Simulation summary

Compound, Symmetry, Case, measured, Functional, Remark, Result
Ba2TeSe, P4/mmm, 1 + 1 superlattice, -, DFT (LDA), -, hole effective mass m_h* harmonically averaged over directions 0.378 m_e
WTe2 (tungsten(IV) telluride), -, "sheet, double layer, 180° relative rotation, Te facing a hollow of the other layer", -, rev-vdW-DF2, -, unit-cell parameter a 3.539 Å; average nearest-neighbor distance 2.733 Å; vertical distance between the top and bottom atoms 10.96 Å; vertical separation of the two layer centers 7.335 Å
cubic NaLiZn3Te4, "F-43m, No. 216", periodic 2/2 multilayer, -, DFT-PBE, -, hole effective mass m_h* harmonically averaged over directions 0.246 m_e
tetragonal Li4Ag2BiSb, "P-4m2, No. 115", periodic 2/2 multilayer, -, DFT-r2SCAN, -, formation energy per atom -0.45 eV atom⁻¹
tetragonal FePt2Cu, "P4/mmm, No. 123", -, "density 14.9 g/cm³ (tulameenite), a = 3.891, c = 3.577 Å (X-ray diffraction)", DFT-PBE, not the ground state, crystallographic density D_x 15.07 g/cm^3; average nearest-neighbor distance 2.669 Å; unit-cell parameter a 3.960 Å; unit-cell edge length c 3.579 Å; average distance from Cu to its 12 nearest neighbors 2.713 Å
CuGaSeS, I212121, 1 + 1 superlattice, -, DFT-PBEsol, doubtful: the gap is so narrow that the bands may be inverted, m_e* 0.05 m_e
NbNI, -, "sheet, two layers, turned 180°, I over N", -, PBE+D3(BJ), -, electronic density of states near the Fermi level (within about 0.2 eV) 0.566 states/eV per atom; bilayer E_bind per unit area 0.488 J/m^2
TiWAlC, P63mc, -, -, DFT-PBE, doubtful: it includes the strain energy of another functional's geometry, formation energy per atom -0.51 eV atom⁻¹
tetragonal InSn, "P4/mmm, No. 123", periodic 1/1 multilayer, -, DFT-PBE, -, electronic density of states near the Fermi level (within about 0.4 eV) 0.516 states/eV per atom; free-carrier plasma energy averaged over all directions 9.780 eV; ω_p (basal plane) 9.884 eV; c-axis unscreened plasma energy 9.570 eV; (ρλ)_avg over directions 7.245 10⁻¹⁶ Ω m²; basal-plane resistivity scaling figure of merit (ρ_0λ) 7.133 10⁻¹⁶ Ω m²
trigonal Cs2Ca2Br3Cl3, "P-3m1, No. 164", periodic 2/2 multilayer, -, BLYP, doubtful: it includes the strain energy of another functional's geometry, formation energy per atom -2.40 eV atom⁻¹
tetragonal MgZnCd2O4, "P-4m2, No. 115", periodic 1/1 multilayer, -, DFT-PBEsol, -, volume per atom 13.9 Å3/atom
trigonal CdZnS2, "P3m1, No. 156", -, -, DFT (LDA), -, volume per atom 21.4 Å3/atom
trigonal Li2CuHgSb2, "P3m1, No. 156", periodic 1/1 multilayer, -, DFT-PBEsol, -, crystallographic density D_x 7.118 g/cm^3; average nearest-neighbor distance 2.698 Å; unit-cell parameter a 4.386 Å; unit-cell edge length c 7.305 Å; average distance from Hg to its 7 nearest neighbors 2.835 Å; average distance from Cu to its 7 nearest neighbors 2.655 Å
MoSe2 (molybdenum(IV) selenide), -, "sheet, double layer, 180° relative rotation, Se facing a hollow of the other layer", -, DFT (LDA), -, IP 5.38 eV
Al2MnNi, P4/mmm, -, -, DFT-PBE, -, unit-cell parameter a 2.801 Å; unit-cell edge length c 6.419 Å; crystallographic density D_x 5.525 g/cm^3; average nearest-neighbor distance 2.526 Å; average distance from Al to its 13 nearest neighbors 2.666 Å
monoclinic Pb3CdTe2Se2, "P21/m, No. 11", periodic 2/2 multilayer, -, DFT-PBEsol, -, m_e* 0.15 m_e
orthorhombic Ti2TaNbCu2Ru2, "Pmmm, No. 47", periodic 1/1 multilayer, -, DFT-r2SCAN, -, crystallographic density D_x 9.696 g/cm^3; average nearest-neighbor distance 2.673 Å; unit-cell parameter a 4.399 Å; b lattice parameter 4.410 Å; unit-cell edge length c 6.169 Å; average distance from Ru to its 8 nearest neighbors 2.689 Å
monoclinic PbSiSnGe, "Pm, No. 6", periodic 2/2 multilayer, -, DFT-PBEsol, -, crystallographic density D_x 6.122 g/cm^3; average nearest-neighbor distance 2.545 Å; unit-cell parameter a 8.779 Å; b lattice parameter 4.297 Å; unit-cell edge length c 12.27 Å; β (conventional cell) 91.17 degrees
WMoP2SbAs, Pm, 2 + 2 superlattice, -, DFT-r2SCAN, -, formation energy per atom -0.15 eV atom⁻¹
ZrIn, Pnma, -, -, PET-OMAD-S (machine-learned potential), -, volume per atom 22.4 Å3/atom
SnBiSbTe4, -, sheet, -, PET-OMAD-S (machine-learned potential), doubtful: it includes the strain energy of another functional's geometry, formation energy per atom -0.18 eV atom⁻¹
orthorhombic Mg2CdAsP, "Pmm2, No. 25", periodic 3/3 multilayer, -, MACE-MPA-0 (machine-learned potential), -, formation energy per atom -0.36 eV atom⁻¹
trigonal Ta2SnPbS4, "P-3m1, No. 164", periodic 1/1 multilayer, -, PET-MAD-S 1.6 (machine-learned potential), -, formation energy per atom -1.00 eV atom⁻¹
Bi2SeTe2, -, "sheet, bilayer, 180° twist, Te on top of Te", -, r2SCAN+D3(BJ), -, unit-cell parameter a 4.297 Å; average nearest-neighbor distance 3.018 Å; vertical distance between the top and bottom atoms 17.74 Å; vertical separation of the two layer centers 10.34 Å